{"compound": "Ni3O8Ta2", "space_group": "P-1", "method": "PBE+U", "net magnetization [Bohr magnetons per atom]": 0.5}
{"compound": "MnZnPI", "space_group": "Cm", "system": "+1.5% biaxial strain in the (010) plane", "method": "BLYP", "net magnetization [Bohr magnetons per atom]": 0.0}
{"compound": "Br3Cl3K2Mo", "space_group": "R3m", "system": "uniaxial strain ∥ [0001]: -2.25%, transverse dimensions constant", "method": "PBE", "net magnetization [Bohr magnetons per atom]": 0.2}
{"compound": "Br6CeLa", "space_group": "P-6", "system": "-2% axial strain in the [11-20] direction", "method": "PBE", "net magnetization [Bohr magnetons per atom]": 0.1}
{"compound": "PdNi", "space_group": "P-3m1", "method": "r2SCAN", "net magnetization [Bohr magnetons per atom]": 0.5}
{"compound": "HgMnSeTe", "space_group": "P3m1", "method": "PBE0", "net magnetization [Bohr magnetons per atom]": 1.2}
{"compound": "Br4Cr4OS3", "system": "2D sheet", "method": "PBEsol", "net magnetization [Bohr magnetons per atom]": 1.0}
{"compound": "Eu5Ni6Pb4Sn14", "space_group": "F-43m", "method": "PBE+U", "net magnetization [Bohr magnetons per atom]": 1.2}
{"compound": "O6Pb2RuTi", "space_group": "P4/mmm", "method": "PBEsol", "net magnetization [Bohr magnetons per atom]": 0.1}
{"compound": "Ag2AlBiCo2", "space_group": "P3m1", "method": "LDA", "remark": "doubtful", "net magnetization [Bohr magnetons per atom]": 0.4}
{"compound": "CrN2Nb", "space_group": "P4/mmm", "system": "-1.5% axial strain in the [100] direction", "method": "r2SCAN", "net magnetization [Bohr magnetons per atom]": 0.6}
{"compound": "Cr2FH", "space_group": "P-4m2", "system": "P = 6 GPa", "method": "PBE", "remark": "not the ground state", "net magnetization [Bohr magnetons per atom]": 1.0}
{"compound": "NiPd3", "space_group": "C2/c", "method": "r2SCAN", "net magnetization [Bohr magnetons per atom]": 0.5}
{"compound": "Gd2O2Sb", "space_group": "I4/mmm", "method": "LAK", "net magnetization [Bohr magnetons per atom]": 2.8}
{"compound": "CoNi", "space_group": "Pm-3m", "method": "LDA", "net magnetization [Bohr magnetons per atom]": 1.1, "measured": "CoNi (alloy, Fm-3m): saturation moment per atom 1.235 μB (magnetic induction)"}
{"compound": "Co", "space_group": "Fm-3m", "system": "spins alternating (001) planes", "method": "LDA", "net magnetization [Bohr magnetons per atom]": 0.0, "measured": "Co (fcc, Fm-3m): saturation moment per atom 1.751 μB (extrapolated from measurements above the hcp-fcc transformation)"}